Computed values

formula & space group & case & functional & remark & result & measured \\
\hline
anatase HfO2 & - & - & DFT (PBEsol) & - & volume 14.0 A^3/atom & HfO2 (P21/c): volume = 11.53 Å³/atom (diffraction) \\
CoCuSbP & P3m1 & - & RPBE & - & E_form -0.05 eV per atom & - \\
F2 H1 Li1 & R-3m & - & DFT (r2SCAN) & - & E_form -2.46 eV per atom & formation enthalpy = -225.22 kcal/mol (298 K) \\
ordered Ge0.125Si0.875 & P-4m2 & (001) biaxial strain, ε = -2% & revPBE & without LO-TO splitting & highest-frequency Γ mode without LO–TO splitting 504 1/cm & - \\
ordered Sn0.5Ge0.5Sb2Te4 & - & two-dimensional (2D) nanosheet & rev-vdW-DF2 & - & mh* (harmonic average over directions) 0.415 m₀ & - \\
HfZrSe3Te & P3m1 & -1.5% biaxial strain in the (0001) plane, other dimensions held & rev-vdW-DF2 & - & density of electronic states g(E) within roughly 0.2 eV on either side of the Fermi level 0.216 states/eV per atom & - \\
ordered W0.5Mo0.5S1.25Se0.75 & Cm & +6.75% shear deformation between [001] and [010] & GFN1-xTB (tight binding) & - & mh* (harmonic average over directions) 1.028 m₀; strain energy Es 17.39 meV per atom; shearing stress 4.581 GPa & - \\
ordered Na0.5Li0.5BCl4 & Amm2 & - & DFT (PBEsol) & - & theoretical minimum direct energy gap 5.661 eV & - \\